[PBE+U] Fe2Ta2O6F (Imma): maximum site-projected spin moment = 3.790 μB
[CHGNet 0.3.0+D3(BJ) (machine-learned potential)] HgMgI4 (P-4m2), (001)-plane biaxial strain: +0.75%: mean atomic volume = 39.2 Å3/atom
[SevenNet-0 (machine-learned potential)] VTaCN (P3m1): ΔH_f = -0.61 eV per atom
[GLLB-SC] rock-salt strontium selenide, (001)-plane biaxial strain: +3%: hole effective mass (harmonic mean over directions) = 0.546 mₑ
[PBE+D3(BJ)] PtVS4 (P2/m): ΔH_f = -0.60 eV per atom
[optB88-vdW] germanium monotelluride (F-43m): mean atomic volume = 39.4 Å3/atom; vs experiment: GeTe (Fm-3m): volume = 26.81 Å³/atom (diffraction)
[r²SCAN+rVV10] PtWS2Se2 (C2/m) (remark: doubtful: it includes the strain energy of another functional's geometry): ΔH_f = -0.32 eV per atom
[rev-vdW-DF2] manganese iodide (C2/m), uniaxial ε_[010] = +3.6%, ε_⊥ = 0: mean nearest-neighbor separation = 2.883 Å, shortest Mn nearest-neighbour distance = 2.883 Å, longest Mn bond length in the first coordination shell = 2.916 Å
[SevenNet-0 (machine-learned potential)] WAlN2 (P3m1), +3% biaxial strain in the (0001) plane: E_strain = 15.50 meV atom⁻¹, ⟨σ_∥⟩ (tension positive) = 6.554 GPa
[rSCAN] Ga3ScN4 (Pm-3m): calculated lowest direct band-gap energy E_dir = 0.417 eV
[PBE] MoCuKN2 (P-4m2), uniaxial ε_[100] = -1.5%, ε_⊥ = 0: DOS within ~0.2 eV of E_F = 0.561 states/eV per atom, E_strain = 2.628 meV atom⁻¹, uniaxial stress (tension positive) = -2.640 GPa
[r²SCAN+rVV10] Cr3Mn3Zn2C2 (P-4m2) (remark: doubtful): energy per atom referenced to the P4mm atomic arrangement = 14.07 meV atom⁻¹
[PET-OMAD-S+D3(BJ) (machine-learned potential)] InAgCl4 (C2/m): ΔH_f = -0.95 eV per atom
[PET-OMat-S (machine-learned potential)] HfZr2TiO8 (I-4), +1% uniaxial strain along [001]: mean atomic volume = 11.3 Å3/atom
[r²SCAN+D3(BJ)] protactinium oxytribromide (C2/m): shortest Pa nearest-neighbour distance = 2.182 Å, longest Pa bond length in the first coordination shell = 2.325 Å
[r2SCAN] Mg2CdCaS4 (Cm): hole effective mass (harmonic mean over directions) = 1.670 mₑ